{"formula": "orthorhombic La3NbO7", "sg": "Cmcm, orthorhombic", "xc": "DFT-r2SCAN", "a [angstrom]": 11.20, "unit cell dimension b [angstrom]": 7.561, "c [angstrom]": 7.784, "crystal density [g/cm³]": 6.267, "average nearest-neighbor distance [angstrom]": 2.160, "measured": "a = 11.176, b = 7.639, c = 7.761 Å (polycrystal, X-ray diffraction, on the paper's own axes)"}
{"formula": "monoclinic Rb2SrSn2Se4", "sg": "C2/m, monoclinic", "xc": "PET-MAD-S 1.6 (machine-learned potential)", "G_VRH [GPa]": 10.58, "Young's modulus E in the Hill approximation [GPa]": 27.15, "polycrystalline Poisson's ratio ν (Hill average)": 0.283, "polycrystalline longitudinal elastic wave velocity vl [km/s]": 2.792, "vt (polycrystal) [km/s]": 1.535, "θD from elastic constants [K]": 158.2}
{"formula": "trigonal HfZrTiSe6", "sg": "P312, trigonal", "case": "at p = 1.5 GPa", "xc": "r²SCAN+D3(BJ)", "volumetric change [%]": -4.084}
{"formula": "BeZn3SeTeS2", "sg": "Pmm2", "xc": "GLLB-SC", "theoretical bandgap [eV]": 2.1}
{"formula": "monoclinic BaLi2SiTe3Se", "sg": "Cm, monoclinic", "xc": "DFT-r2SCAN", "lowest zone-center optical phonon frequency (negative if imaginary) [cm-1]": 49.76}
{"formula": "orthorhombic PbCd3Se3Te", "sg": "Pmm2, orthorhombic", "case": "-1.5% biaxial strain parallel to (010)", "xc": "DFT-PBEsol", "volume [A^3/atom]": 32}
{"formula": "tetragonal La2TaNb3Ru6", "sg": "I4mm, tetragonal", "xc": "DFT-PBEsol", "K0 [GPa]": 147}
{"formula": "CsKLi2Te2", "sg": "P4mm", "xc": "DFT-r2SCAN", "theoretical Eg^dir [eV]": 2.752}
{"formula": "monoclinic Al3Ga2Sb2As3", "sg": "Cm, monoclinic", "case": "-1% biaxial strain parallel to (001)", "xc": "PET-OMAD-S (machine-learned potential)", "strain energy per atom [meV atom⁻¹]": 1.622, "half-trace of the in-plane stress tensor (compression negative) [GPa]": -1.060}
{"formula": "La2ZrScGe2", "sg": "Immm", "case": "at 2 GPa", "xc": "PET-OMAD-S (machine-learned potential)", "lowest zone-center optical phonon frequency (negative if imaginary) [cm-1]": 74.65}
{"formula": "CsTl2InBr4", "sg": "P2/m", "case": "on the lattice of RbTl2InBr4", "xc": "DFT-PBEsol", "remark": "without LO-TO splitting", "highest-frequency Γ mode without LO–TO splitting [cm-1]": 108}
{"formula": "tetragonal AgCd2AlSe4", "sg": "I-42m, tetragonal", "xc": "DFT-HSE06", "theoretical Eg^dir [eV]": 1.810}
{"formula": "4H-tin disulfide", "sg": "P63mc, hexagonal", "case": "shear strain of +5.4% between the [0001] and [1-100] directions", "xc": "HSE06+D3", "average nearest-neighbor distance [angstrom]": 2.554, "distance from tin to the closest atom in its first coordination shell [angstrom]": 2.553, "d_max from Sn to its first coordination shell [angstrom]": 2.562}
{"formula": "tetragonal Zr5Co", "sg": "P4/mmm, tetragonal", "xc": "PBEsol+DMFT", "maximum dynamically screened moment of a d shell in the paramagnetic state [μ_B]": 0.473, "maximum short-time (τ = 0) d-shell moment [μ_B]": 1.498, "quasi-particle mass in units of the bare band mass": 1.195}
{"formula": "rhombohedral CsYSe2", "sg": "R-3m, rhombohedral", "xc": "DFT-r2SCAN", "volume [A^3/atom]": 33}
{"formula": "Co2HfGa", "sg": "P4/mmm", "xc": "DFT-HSE06", "lowest zone-center optical phonon frequency (negative if imaginary) [cm-1]": 106.2}
{"formula": "LiSc2BiO6", "sg": "R3", "xc": "MACE-MPA-0+D3(BJ) (machine-learned potential)", "G_VRH [GPa]": 55.52, "Young's modulus E in the Hill approximation [GPa]": 143.4, "elastic stiffness constant C11 [GPa]": 202.4, "elastic stiffness constant C12 [GPa]": 92.58, "elastic stiffness constant C13 [GPa]": 65.38, "elastic stiffness constant C33 [GPa]": 186.7}
{"formula": "monoclinic WPt2Se4Te2", "sg": "C2/m, monoclinic", "xc": "rVV10", "volume [A^3/atom]": 24}
{"formula": "hexagonal Mo4ZnC2P", "sg": "P-6m2, hexagonal", "xc": "DFT-PBEsol", "K0 [GPa]": 212}
{"formula": "trigonal In2AlNAs2", "sg": "P3m1, trigonal", "xc": "N12", "theoretical bandgap [eV]": 0.0}
{"formula": "monoclinic Al5P2Sb3", "sg": "C2, monoclinic", "xc": "DFT (LDA)", "remark": "doubtful: it includes the strain energy of another functional's geometry", "enthalpy of formation [eV per atom]": -0.3}
{"formula": "hexagonal ScNiGe", "sg": "P63mc, hexagonal", "xc": "TPSS", "remark": "doubtful: it includes the strain energy of another functional's geometry", "enthalpy of formation [eV per atom]": -0.8}
{"formula": "orthorhombic Ta2Al3In", "sg": "Fmmm, orthorhombic", "xc": "PET-MAD-S 1.6 (machine-learned potential)", "volume [A^3/atom]": 22}
{"formula": "trigonal Ga2Al2AsBi3", "sg": "P3m1, trigonal", "xc": "PET-OMat-S (machine-learned potential)", "volume [A^3/atom]": 31}